{"compound": "MnAlGe", "space_group": "P4mm", "system": "(001) surface", "method": "r2SCAN", "surface energy γ [J/m²]": 1.22}
{"compound": "SrPr2Sc2O7", "space_group": "No. 4", "method": "HSE06", "remark": "4f levels left out", "calculated E_gap [eV]": 5.58}
{"compound": "ZnGa2SnN4", "space_group": "No. 7", "method": "r2SCAN+rVV10", "volumetric mass density [g/cm^3]": 6.42, "energy above the lowest-energy combination of other phases [meV per atom]": 4, "atomisation energy per atom [eV atom⁻¹]": 4.23}
{"compound": "Ba4SrH4(CN2)3", "space_group": "No. 127", "method": "an estimate of Ce³⁺'s light (PBEsol ΔSCF and a learned potential's force constants, scaled to measurement)", "predicted energy of the 5d–4f luminescence of Ce³⁺ [eV]": 1.26}
{"compound": "(001) Ce2Ta2C3 surface", "space_group": "No. 12", "method": "r2SCAN", "surface energy γ [J/m²]": 1.35}
{"compound": "BaLaH3O", "space_group": "No. 129", "method": "r2SCAN+rVV10", "heat of formation [eV atom⁻¹]": -1.50}
{"compound": "NaAlS2", "space_group": "No. 122", "method": "r2SCAN", "volumetric mass density [g/cm^3]": 2.10, "energy above the lowest-energy combination of other phases [meV per atom]": -56, "atomisation energy per atom [eV atom⁻¹]": 4.07}
{"compound": "Yb2HfTa2C5", "space_group": "No. 10", "method": "r2SCAN", "heat of formation [eV atom⁻¹]": -0.60}